{"compound": "CGeSi4", "space_group": "Imm2", "method": "DFT-LDA", "theoretical bandgap [eV]": 0.00}
{"compound": "SnSSe", "space_group": "P3m1", "system": "two-dimensional structure, number of layers: 3", "method": "PBE0@PBE", "theoretical bandgap [eV]": 2.03, "measured": "SnSSe (alloy, P-3m1): band gap 1.59 eV (nanostructure, diffuse reflectance)"}
{"compound": "InSb (indium antimonide)", "system": "film with its surfaces parallel to the (110) planes, around 14 angstroms thick, outermost antimony swapped out for arsenic", "method": "PBEsol+D3(BJ)", "theoretical bandgap [eV]": 0.55}
{"compound": "SnSi2Ge3", "space_group": "Imm2", "system": "(010) surface, 12.1 Å film, hydrogen-capped", "method": "HSE06@PBE", "theoretical bandgap [eV]": 1.17}
{"compound": "CuInO2 (copper indium oxide)", "space_group": "P3m1", "system": "(11-20)-oriented surface, d_slab = 5.2 Å", "method": "PBE+D3(BJ)", "remark": "doubtful: the gap is so narrow that the bands may be crossed or inverted", "theoretical bandgap [eV]": 0.04}
{"compound": "SnSiO4", "space_group": "Cmmm", "system": "(010) surface, 12.9 Å film", "method": "HSE06@PBE", "theoretical bandgap [eV]": 3.25}
{"compound": "tetragonal iron telluride", "space_group": "P4/nmm", "system": "two-dimensional structure, 1L", "method": "PBE+D2", "theoretical bandgap [eV]": 0.00}
{"compound": "YLuAl2O6", "space_group": "R32", "method": "HSE06@PBE", "theoretical bandgap [eV]": 7.14}
{"compound": "W2MoSi6(001) slab", "space_group": "C222", "system": "d_slab = 6.6 Å", "method": "HSE03", "theoretical bandgap [eV]": 0.00}
{"compound": "Na3Cl2Br", "space_group": "C2/m", "method": "HSE06@PBE", "theoretical bandgap [eV]": 5.72}
{"compound": "ordered In1.5Ga0.5O3", "space_group": "R3", "method": "DFT-LDA", "theoretical bandgap [eV]": 1.03}
{"compound": "Si3H", "system": "two-dimensional structure, Br substituted for the outermost H atoms", "method": "HSE06 hybrid DFT", "theoretical bandgap [eV]": 1.57}
{"compound": "YVRu2(110) slab", "space_group": "P4/mmm", "system": "d_slab = 8.7 Å", "method": "WC", "theoretical bandgap [eV]": 0.00}
{"compound": "Hf3SSe5", "space_group": "R3", "method": "HSE06@PBE", "theoretical bandgap [eV]": 1.36}
{"compound": "quartz (silica)", "space_group": "P3121", "system": "(0001)-oriented surface, d_slab = 5.5 Å", "method": "r2SCAN meta-GGA", "theoretical bandgap [eV]": 3.93, "measured": "bulk SiO2 (quartz, P3121): band gap 9.0 eV (approximate)"}
{"compound": "loellingite iron diarsenide(100) slab", "system": "d_slab = 7.9 Å", "method": "PBE0", "theoretical bandgap [eV]": 0.42, "measured": "bulk FeAs2 (Pnnm): band gap 0.22 eV"}
{"compound": "ordered InSe0.25S0.75", "space_group": "Pm-3m", "method": "DFT-LDA", "theoretical bandgap [eV]": 0.00}
{"compound": "MgSiN2 (magnesium silicon nitride)", "space_group": "R-3m", "system": "(11-20)-oriented surface, d_slab = 5.7 Å", "method": "DFT-LDA", "theoretical bandgap [eV]": 2.24, "measured": "bulk MgSiN2 (Pna21): band gap 5.6 eV (X-ray emission and absorption)"}
{"compound": "Zr2Si2SeS", "space_group": "P4mm", "method": "DFT (PBEsol)", "theoretical bandgap [eV]": 0.00}
{"compound": "Al4PAs2Sb", "space_group": "P3m1", "method": "r2SCAN+D3(BJ)", "theoretical bandgap [eV]": 0.91}
{"compound": "ordered GeS0.5Se0.5", "space_group": "Pmc21", "system": "two-dimensional structure, 1L", "method": "r2SCAN meta-GGA", "theoretical bandgap [eV]": 1.61, "measured": "bulk GeS0.5Se0.5 (alloy, Pnma): band gap 1.28 eV (optical absorption)"}
{"compound": "1T-HfSe2", "space_group": "P-3m1", "system": "sheet, 2 layers", "method": "HSE06 hybrid DFT", "theoretical bandgap [eV]": 1.10, "measured": "bulk HfSe2 (P-3m1): band gap 1.1 eV"}
{"compound": "alpha-quartz GeO2", "space_group": "P3121", "system": "(0001) surface, 9.4 Å film", "method": "DFT (PBE)", "theoretical bandgap [eV]": 2.97, "measured": "bulk GeO2 (hexagonal, quartz type, P3121): band gap 6.6 eV"}
{"compound": "HfSnS4", "space_group": "Imma", "method": "HSE06@PBE", "theoretical bandgap [eV]": 1.08}
{"compound": "AgSnTeSe(11-20) slab", "space_group": "R3m", "system": "d_slab = 8.4 Å", "method": "WC", "theoretical bandgap [eV]": 0.23}
{"compound": "GeSb2Te4", "space_group": "R3m", "system": "sheet, 1 layer", "method": "rev-vdW-DF2", "theoretical bandgap [eV]": 0.38}
{"compound": "Ge2NBr", "space_group": "Pmn21", "method": "PBE0@PBE", "theoretical bandgap [eV]": 2.03}
{"compound": "ordered Mg0.75Zn0.25O(010) slab", "space_group": "C2/m", "system": "d_slab = 4.5 Å", "method": "HSE06 hybrid DFT", "theoretical bandgap [eV]": 2.07}
{"compound": "AlN (aluminum nitride)", "space_group": "F-43m", "system": "(110)-oriented surface, d_slab = 15.5 Å", "method": "PBE0@PBE", "theoretical bandgap [eV]": 4.80, "measured": "bulk AlN (zincblende, F-43m): band gap 5.34 eV"}
{"compound": "In2AlSb2As(11-20) slab", "space_group": "P3m1", "system": "d_slab = 11.1 Å", "method": "r2SCAN+rVV10", "theoretical bandgap [eV]": 0.91}
{"compound": "Ag3TaS2Te2", "space_group": "Cmm2", "method": "PBE0", "theoretical bandgap [eV]": 2.83}
{"compound": "InSbSeTe2", "space_group": "R3m", "system": "two-dimensional structure, number of layers: 2", "method": "HSE03", "theoretical bandgap [eV]": 0.35}